compound; space group; system; functional; remark; result; experiment
SrCaZr2O6; Imm2; -; rigid-ion Morse (force field); -; bulk modulus B_0 174 GPa; -
CuV2S4; Fd-3m; -1% biaxial strain in the (110) plane; DFT (PBEsol); -; average volume per atom 16.2 Å^3/atom; -
AlGa2P3; Imm2; at 8 GPa; PET-OMat-S (machine-learned potential); -; average volume per atom 19.2 Å^3/atom; -
Ge₂GaSb₃Te₄Se₄; Cm, no. 8; -; DFT (PBE); -; average DOS within approximately ±0.4 eV of the Fermi level 0.323 states/eV per atom; -
K₂SbNbO₆; Fm3̄m, no. 225; -; DFT (PBE); -; lowest zone-centre optic mode frequency (negative when imaginary) 116.7 cm⁻¹; -
NiPdSi₂; Pmn2₁, no. 31; +1% [001] uniaxial strain; DFT-LDA; doubtful; average DOS within approximately ±0.2 eV of the Fermi level 0.249 states/eV per atom; -
AlRuLa₂O₆; I4/m, no. 87; -; DFT (PBEsol); -; "a-axis lattice constant 5.412 Å; unit-cell parameter c 7.809 Å; volumetric mass density 7.286 g/cm3; mean nearest-neighbour distance 2.015 Å"; -
wurtzite CdSe; P63mc; +3% uniaxial strain along [0001], other dimensions held; DFT (PBEsol); -; "mean nearest-neighbour distance 2.652 Å; minimum first-shell distance around Se 2.652 Å; largest Se–ligand distance in the first coordination shell 2.672 Å"; -
ordered Ta₀.₅Nb₀.₅Ga₃; P4/mmm, no. 123; (001) in-plane biaxial strain of +3%, no out-of-plane cell relaxation; r2SCAN meta-GGA; -; "average DOS within approximately ±0.2 eV of the Fermi level 0.153 states/eV per atom; strain energy 28.30 meV atom⁻¹; average of the two in-plane principal stresses (tension taken as positive) 9.296 GPa"; -
Zr2HfSiO8; Cmmm; -; SevenNet-l3i5 (machine-learned potential); without LO-TO splitting; highest Γ-point phonon frequency 777 cm⁻¹; -
AlAgK₂Cl₆; Fm3̄m, no. 225; -; DFT (PBE); -; electron effective mass 0.32 mₑ; -
NbP; I4₁md, no. 109; -; PBE+D3(BJ)-ATM; -; bulk modulus B_0 200 GPa; bulk modulus 207 GPa (synchrotron XRD in a diamond anvil cell)